Computed values

When Pb2SrGeTe4 (#10) is calculated with r2SCAN+rVV10 shifted to the HSE06 gap, the refractive index n for 589 nm light polarised at 26° to the c axis is 5.34, the refractive index at 589 nm in a direction 45° from the a axis is 5.96 and the refractive index at 589 nm for light polarized along b is 6.12.
We ran r2SCAN shifted to the HSE06 gap on NaCrP2S7 (C2) and found that its refractive index at 589 nm normal to the ab plane is 2.24, its refractive index at 589 nm for light polarized along b is 2.41 and its refractive index at 589 nm for light polarized along a is 2.48.
When MnK2Si3O8 (#1) is calculated with r2SCAN+U shifted to the HSE06 gap, the n (λ = 589 nm, E at 31° to b) is 1.57, the refractive index n for 589 nm light polarised at 36° to the c axis is 1.58 and the refractive index n for 589 nm light polarised at 54° to the c axis is 1.58.
When CrBaSeO6 (#5) is calculated with r2SCAN shifted to the HSE06 gap, the refractive index n for 589 nm light polarised at 19° to the c axis is 1.92, the n (λ = 589 nm, E at 9° to b) is 2.06 and the refractive index at 589 nm in a direction 22° from the a axis is 2.12.
When InTlCs2Cl4 (#10) is calculated with r2SCAN+rVV10 shifted to the HSE06 gap, the RI (589 nm, ⊥ bc plane) is 1.87, the n (E ∥ c, λ = 589 nm) is 1.88 and the refractive index at 589 nm for light polarized along b is 1.88.
When perovskite lanthanum indium oxide is calculated with r2SCAN shifted to the HSE06 gap, the refractive index at 589 nm for light polarized along a is 2.10, the refractive index at 589 nm for light polarized along b is 2.07 and the n (E ∥ c, λ = 589 nm) is 2.10.
We ran r2SCAN+rVV10 shifted to the HSE06 gap on Tl3Nd2ErSe6 (C2/m) and found that its refractive index at 589 nm for light polarized along b is 2.99, its refractive index at 589 nm for light polarized along a is 2.99 and its refractive index at 589 nm normal to the ab plane is 3.07.
We ran r2SCAN shifted to the HSE06 gap on NpLi2GeSe4 (#10) and found that its RI at 589 nm (almost normal to the bc plane) is 3.04, its refractive index n for 589 nm light polarised at 4° to the c axis is 3.40 and its refractive index at 589 nm for light polarized along b is 3.39.
We ran r2SCAN+rVV10 shifted to the HSE06 gap on CuInSe2 (I-42m) and found that its refractive index for 589 nm light polarised normal to the c axis is 2.84 and its n (E ∥ c, λ = 589 nm) is 3.00. Measurements on CuInSe2 (I-42d) find a refractive index of 2.95 (at 1378 nm, along c, spectroscopic ellipsometry). Measurements on CuInSe2 (chalcopyrite, I-42d) find a refractive index of 2.937 (single crystal, at 1378 nm, in the basal plane, 300 K, spectroscopic ellipsometry).
We ran r2SCAN+rVV10 shifted to the HSE06 gap on PuThBa2S6 (#14) and found that its refractive index at 589 nm in a direction 21° from the a axis is 2.63, its refractive index n for 589 nm light polarised at 56° to the c axis is 2.71 and its refractive index at 589 nm for light polarized along b is 2.77.
When C16H15BrN2O (P-1) is calculated with r2SCAN+rVV10 shifted to the HSE06 gap, the n (λ = 589 nm, E at 31° to b) is 1.66, the refractive index at 589 nm in a direction 35° from the a axis is 1.82 and the refractive index n for 589 nm light polarised at 46° to the c axis is 2.00.
When Mn2PbSrCl8 (#119) is calculated with r2SCAN+U+rVV10 shifted to the HSE06 gap, the refractive index for 589 nm light polarised normal to the c axis is 1.81 and the n (E ∥ c, λ = 589 nm) is 1.84.